{"formula": "Pd2Ni3", "case": "slab model of the (100) surface, approximately 7 Å thick, {211} in cubic notation, with platinum replacing the outermost palladium", "xc": "PW91", "DOS within ~0.2 eV of EF [states/eV per atom]": 1.747, "spin polarisation in the vicinity of the Fermi level [%]": -68.61, "max. atomic spin moment ms [μ_B]": 0.799}
{"formula": "monoclinic TiMoS4", "sg": "#8", "xc": "PBE", "DOS within ~0.2 eV of EF [states/eV per atom]": 0.568}
{"formula": "hexagonal close-packed Pd", "case": "(10-10) surface, thickness t = 19.2 Å", "xc": "revPBE", "DOS within ~0.2 eV of EF [states/eV per atom]": 2.366}
{"formula": "orthorhombic FeB", "sg": "#62", "xc": "LDA", "DOS within ~0.2 eV of EF [states/eV per atom]": 0.813, "spin polarisation in the vicinity of the Fermi level [%]": -78.74, "max. atomic spin moment ms [μ_B]": 1.070, "expt.": "ordered moment 1.1 μB (for Fe, 4 K, magnetisation)"}
{"formula": "TiMoP2", "sg": "Imm2", "case": "(010) surface, 9.8 Å film", "xc": "PBEsol", "remark": "doubtful: the average over energy may be far from the value at the Fermi level itself, and can even change the other way", "DOS within ~0.2 eV of EF [states/eV per atom]": 0.518}
{"formula": "Ta2BP", "sg": "R-3m", "case": "(11-20) surface, 6.7 Å film", "xc": "PBE", "DOS within ~0.2 eV of EF [states/eV per atom]": 0.500}
{"formula": "CsCl-type RuAl", "case": "(110) surface, thickness t = 10.6 Å", "xc": "PBEsol", "DOS within ~0.2 eV of EF [states/eV per atom]": 0.988}
{"formula": "tetragonal MoCrB2", "sg": "#109", "xc": "WC", "DOS within ~0.2 eV of EF [states/eV per atom]": 0.481}
{"formula": "TiGeSi", "case": "slab model of the (010) surface, thickness t ≈ 9 Å (ordered-cell indices)", "xc": "r2SCAN", "DOS within ~0.2 eV of EF [states/eV per atom]": 0.688}
{"formula": "hexagonal Co3Ge2", "sg": "#187", "case": "(11-20) surface, thickness t = 3.9 Å", "xc": "PBEsol", "DOS within ~0.2 eV of EF [states/eV per atom]": 1.211, "spin polarisation in the vicinity of the Fermi level [%]": -41.33, "max. atomic spin moment ms [μ_B]": 0.914}
{"formula": "trigonal NiZnSn2", "sg": "#164", "case": "(11-20) surface, thickness t = 8.3 Å", "xc": "LDA", "DOS within ~0.2 eV of EF [states/eV per atom]": 0.495}
{"formula": "orthorhombic TaVP2", "sg": "#44", "case": "(010) surface, thickness t = 8.2 Å", "xc": "PBE", "DOS within ~0.2 eV of EF [states/eV per atom]": 0.682}
{"formula": "orthorhombic TiMo2RuN2", "sg": "#44", "case": "(100) surface, thickness t = 4.2 Å", "xc": "PBEsol", "DOS within ~0.2 eV of EF [states/eV per atom]": 0.875}
{"formula": "L21 Ru2FeSn", "case": "(110) surface, thickness t = 4.3 Å", "xc": "r2SCAN", "DOS within ~0.2 eV of EF [states/eV per atom]": 1.037, "spin polarisation in the vicinity of the Fermi level [%]": 5.73, "max. atomic spin moment ms [μ_B]": 3.072}
{"formula": "hexagonal VBC", "sg": "#187", "case": "(11-20) surface, thickness t = 6.9 Å", "xc": "PBE", "DOS within ~0.2 eV of EF [states/eV per atom]": 0.615}
{"formula": "orthorhombic AuCuSn8", "sg": "#21", "case": "(010) surface, thickness t = 11.7 Å", "xc": "PBE", "remark": "doubtful", "DOS within ~0.2 eV of EF [states/eV per atom]": 0.516}
{"formula": "TaMo4", "case": "slab model of the (0001) surface, approximately 14 Å thick, {111} in cubic notation, with rhenium replacing the outermost molybdenum", "xc": "LDA", "remark": "doubtful", "DOS within ~0.2 eV of EF [states/eV per atom]": 0.710}
{"formula": "marcasite FeTe2", "sg": "Pnnm", "case": "(001) surface, 9.6 Å film", "xc": "PBEsol", "remark": "doubtful", "DOS within ~0.2 eV of EF [states/eV per atom]": 0.860}
{"formula": "tetragonal MgHf2N3I", "sg": "#123", "case": "(110) surface, thickness t = 11.2 Å", "xc": "PBEsol", "DOS within ~0.2 eV of EF [states/eV per atom]": 0.297}
{"formula": "hexagonal ThAg2", "sg": "#191", "xc": "r2SCAN+D3(BJ)", "remark": "doubtful", "DOS within ~0.2 eV of EF [states/eV per atom]": 0.476}
{"formula": "FeB-type TiSi", "sg": "#62", "case": "(100) surface, thickness t = 13.1 Å", "xc": "r2SCAN", "DOS within ~0.2 eV of EF [states/eV per atom]": 0.474}
{"formula": "NbCo2Al", "sg": "P4/mmm", "case": "(110) surface, 5.9 Å film", "xc": "r2SCAN", "DOS within ~0.2 eV of EF [states/eV per atom]": 0.799}
{"formula": "PtCuSn2", "sg": "P-3m1", "case": "(11-20) surface, 4.1 Å film", "xc": "PBE", "DOS within ~0.2 eV of EF [states/eV per atom]": 0.397}
{"formula": "NiSi", "sg": "Pmmn", "case": "(010) surface, 14.6 Å film", "xc": "r2SCAN", "DOS within ~0.2 eV of EF [states/eV per atom]": 0.304}
{"formula": "monoclinic Ta5Nb", "sg": "#10", "case": "(100) surface, thickness t = 5.7 Å", "xc": "PBEsol", "DOS within ~0.2 eV of EF [states/eV per atom]": 1.130}
{"formula": "trigonal TaNb2C3", "sg": "#164", "case": "(10-10) surface, thickness t = 11.0 Å", "xc": "rVV10", "DOS within ~0.2 eV of EF [states/eV per atom]": 0.403}
{"formula": "rhombohedral GeSiCSn", "sg": "#160", "xc": "PBEsol", "DOS within ~0.2 eV of EF [states/eV per atom]": 0.046}
{"formula": "tetragonal Ga3N2As", "sg": "#119", "case": "(100) surface, thickness t = 3.5 Å", "xc": "PBE+D3", "DOS within ~0.2 eV of EF [states/eV per atom]": 0.110}
{"formula": "B2 ScAg", "sg": "#221", "case": "(110) surface, thickness t = 4.8 Å", "xc": "revPBE", "DOS within ~0.2 eV of EF [states/eV per atom]": 1.230}
{"formula": "cubic CuSe2", "sg": "#205", "case": "(001) surface, thickness t = 12.1 Å", "xc": "LDA", "DOS within ~0.2 eV of EF [states/eV per atom]": 0.561}
{"formula": "Ru", "case": "slab model of the (0001) surface, t ≈ 13 Å, outermost Ru atoms replaced with Pd", "xc": "LDA", "DOS within ~0.2 eV of EF [states/eV per atom]": 1.039}
{"formula": "tetragonal Si2CGe", "sg": "#115", "case": "(100) surface, thickness t = 8.7 Å", "xc": "r2SCAN", "DOS within ~0.2 eV of EF [states/eV per atom]": 0.184}